Simulation summary

Bi (space group P-3c1); r²SCAN+rVV10; cell volume per atom 39.3 Å3/atom; vs experimental value: Bi (R-3m): volume = 35.38 Å³/atom (diffraction)